First-principles data

InAl3P4 [P-4m2] by PBE0 → theoretical largest energy gap near the Fermi level 2.925 eV, theoretical gap between the highest occupied and lowest unoccupied levels 2.925 eV
α-AgGaO2 [R-3m], Bi replacing Ag, 1/13 substitution by LDA → total magnetic moment per cell 1.923 μ_B, maximum local spin moment 0.797 μ_B
Ta3In [Pm-3n], neutral Ta-site vacancy, 32-atom supercell by PBEsol → density of states within about 0.4 eV of the Fermi energy 1.110 states/eV per atom
MgAu4CuAl2 [R-3m] by r²SCAN → unit-cell parameter a 4.474 Å, lattice parameter c 21.96 Å
EuPtGe3 [I4mm] by r²SCAN → magnetization M 1.35 μB per atom [lab value: saturation moment per atom 1.3 μB (BaNiSn3-type tetragonal, single crystal, in a saturating field, 1.85 K, magnetisation)]
HfWMo2Si8 [Cmmm] by r²SCAN → unit-cell parameter a 6.496 Å, b 16.02 Å, lattice parameter c 3.228 Å
Nb5W2 [I4/mmm], neutral W-site vacancy, supercell size: 35 atoms, chemical potential limit: W-rich by r2SCAN+SOC (remark: doubtful: it includes the strain energy of another functional's geometry) → E_f 3.76 eV
La2Pd4BiSb3 [P-4m2], Au replacing Pd (site 2 of 3), 1/16 substitution by r2SCAN+SOC (remark: doubtful: it includes the strain energy of another functional's geometry) → substitutional energy 0.65 eV
Ca5CoO6 [C2/m], F substituting for O (site 2 of 2), 1 in 18 by HISS (remark: doubtful) → theoretical largest energy gap near the Fermi level 2.078 eV
MgRhF6 [R-3] by HSEsol (remark: doubtful) → theoretical largest energy gap near the Fermi level 2.055 eV
Cu4Bi4Hf2O8Se3S [Amm2] by r²SCAN → V/N 15.1 Å3/atom
rock salt CrN(001) surface, 6.1 Å thin film by PBEsol (remark: not the ground state) → work function φ 4.11 eV
β′-MoO3 [P21/c], In substituting for Mo (site 1 of 2), 1 in 8 by PBEsol → substitutional energy 7.95 eV
CsYbCl3 [R-3m] by HLE16 (remark: 4f levels left out) → theoretical largest energy gap near the Fermi level 7.136 eV, theoretical gap between the highest occupied and lowest unoccupied levels 7.136 eV
OsTlOCl4 [C2/m] by LDA → V/N 20.2 Å3/atom
Hf2Zr2TaS10 [P-3m1], neutral O interstitial, 45-atom cell, from the pure elements by MACE-MPA-0 (machine-learned potential) (remark: doubtful: it includes the strain energy of another functional's geometry) → E_f -1.03 eV